Calculated properties

With PBE, we obtain for PtPd2RuSi4 in Pm a formation energy from the elements of -0.61 eV/atom. With HSE06, we obtain for H-lanthanum borate in P21/m (-2% uniaxial strain along [001]) a calculated E_g of 6.24 eV. With PET-OMAD-S+D3(BJ) (machine-learned potential), we obtain for WSSe in P-6m2 (P-6m2 order with 5% unlike pairs) a configurational energy relative to the ordered P-6m2 structure containing 30% unlike pairs of 1.441 meV per atom. Calculations on Cd2SSe in P-4m2 (-1% uniaxial strain along [100]) with PBE yield a length of lattice vector c of 6.111 Å, a density of 5.013 g/cc, a mean nearest-neighbour (NN) spacing of 2.603 Å, a shortest center-to-vertex distance in the Cd coordination polyhedron of 2.580 Å, a longest Cd–X distance (X = first-shell neighbor) of 2.668 Å and a mean strain normal to the load axis of 0.343 %. With PBE, we obtain for tetrataenite (FeNi) (+1.6% uniaxial strain along [001], other dimensions held) a magnetic moment of 1.64 μB/atom. As measured, unstrained Fe0.5Ni0.5 (alloy, Fm-3m) has a saturation moment per atom of 1.65 μB (magnetisation). Calculations on a sheet of CrPSe4 (+6% biaxial strain in its plane) with MS2 yield an IP of 5.91 eV. Calculations on BaO6SrTi2 in P4/mmm with r²SCAN+D3(BJ) yield a mean atomic volume of 12.2 Å³/atom. Calculations on CoCu2Sn in P4mm with PBEsol yield a density of states N(E) averaged over approximately E_F ± 0.2 eV of 0.609 states/eV per atom, a Fermi velocity averaged over the Fermi surface of 3.913 10⁵ m/s, a spin polarization near E_F of -14.55 % and a largest atomic spin magnetic moment of 0.747 μB. With PBE, we obtain for MnFe2Ge in R-3m (-1.5% biaxial strain in the (0001) plane) (remark: doubtful) a magnetic moment of 0.00 μB/atom. Experimentally, unstrained MnFe2Ge (hexagonal DO19, P63/mmc) has a saturation moment per atom of 1.212 μB (5 K, vibrating sample magnetometry). With PBEsol, we obtain for AgAsK2 in P63/mmc a calculated E_g of 0.00 eV. With MEAM (force field), we obtain for hcp Cu in P63/mmc (+2.25% biaxial strain in the (10-10) plane, other dimensions held) a total energy per atom referenced to zero strain of 11.11 meV per atom and a half-trace of the in-plane stress tensor (compression negative) of 6.310 GPa. Calculations on BaSrRu2O6 in Pmma (Pmma order with 67% unlike pairs) with MACE-MPA-0 (machine-learned potential) yield a highest Γ-point phonon frequency of the simulation cell of 580.0 cm^-1 and an energy per atom referenced to the Imm2 atomic arrangement of -3.198 meV per atom. Calculations on CaCo2O3 in Pmmn with PBE+U yield a magnetic moment of 0.00 μB/atom. With PET-MAD-S 1.6 (machine-learned potential), we obtain for AlBGaN3 in P3m1 (at 6 GPa) a mean atomic volume of 9.0 Å³/atom. With PBE, we obtain for InGa2AlO6 in Cm (+1% biaxial strain in the (010) plane) a lattice parameter a of 12.87 Å, a unit-cell parameter b of 3.122 Å, a length of lattice vector c of 6.022 Å, a density of 5.312 g/cc, a mean nearest-neighbour (NN) spacing of 1.880 Å and a shortest center-to-vertex distance in the Al coordination polyhedron of 1.778 Å. Calculations on BaCaHf2O6 in P4/mmm with HSE03 yield a calculated E_g of 5.01 eV. Calculations on Heusler Fe2MnSi with PW91 (remark: not the ground state) yield a density of states N(E) averaged over approximately E_F ± 0.2 eV of 0.987 states/eV per atom, a Fermi velocity averaged over the Fermi surface of 1.344 10⁵ m/s, a spin polarization near E_F of 98.39 % and a largest atomic spin magnetic moment of 2.801 μB. Calculations on face-centered cubic palladium with r²SCAN yield a C44 of 62.74 GPa. In the lab, Pd (Fm-3m) shows a C44 of 71.37 GPa (single crystal, 293 K, ultrasonic). With rev-vdW-DF2, we obtain for Mo3STe7V in P3m1 a density of 7.231 g/cc, a mean nearest-neighbour (NN) spacing of 2.673 Å, a lattice parameter a of 3.494 Å, a length of lattice vector c of 27.45 Å and an average distance from the V site to its 6 nearest neighbors of 2.684 Å. With PBEsol, we obtain for CaPbS6W2 in P4/mmm a density of 6.495 g/cc, a mean nearest-neighbour (NN) spacing of 2.514 Å, a lattice parameter a of 4.681 Å, a length of lattice vector c of 9.422 Å and an average distance from the Pb site to its 12 nearest neighbors of 3.294 Å. With PBE, we obtain for Ba2O6SnTi in P4/mmm a mean atomic volume of 13.8 Å³/atom. Calculations on WSiC2 in P-4m2 with PBEsol yield a mean atomic volume of 11.8 Å³/atom. With LDA, we obtain for α-quartz germanium dioxide in P3121 (+2.4% biaxial strain in the (0001) plane) an out-of-plane strain normal to (0001) of -1.053 %. With PBE, we obtain for ScLuO3 in P3m1 a CBM effective mass of 1.04 m_e. Calculations on AlGa2In2P5 in R3m (-3.6% biaxial strain in the (0001) plane, other dimensions held) with PBEsol yield a CBM effective mass of 0.35 m_e. With SevenNet-l3i5 (machine-learned potential), we obtain for rutile titanium dioxide in P42/mnm (+1.5% biaxial strain in the (001) plane, other dimensions held) a total energy per atom referenced to zero strain of 6.257 meV per atom and a half-trace of the in-plane stress tensor (compression negative) of 5.984 GPa. Calculations on diaspore (HAlO2) in Pnma with HSE06@PBE yield a calculated E_g of 7.69 eV. With vdW-DF-cx, we obtain for 2H-SiC in P63mc (started as wurtzite) a bulk modulus K of 220 GPa. In experiments on SiC (phase not stated), the bulk modulus is 220 GPa (approximate). Calculations on Ba2I2O in Cmmm (+1% uniaxial strain along [010]) with PBE yield a longest Ba–X distance (X = first-shell neighbor) of 2.627 Å and a mean strain normal to the load axis of -0.280 %. Calculations on Sc4Te3 in R-3m with PBE+D3(BJ) yield a density of states N(E) averaged over approximately E_F ± 0.2 eV of 0.766 states/eV per atom. With PET-OMat-S (machine-learned potential), we obtain for CoNiCu2 in P3m1 a lowest zone-centre optic mode frequency (negative when imaginary) of 82.28 cm^-1. Calculations on FeCo2NiB2 in Cm (+2.4% shear strain between [010] and [100]) with PET-OMat-S (machine-learned potential) yield a total energy per atom referenced to zero strain of 1.708 meV per atom and a shearing stress of 2.600 GPa.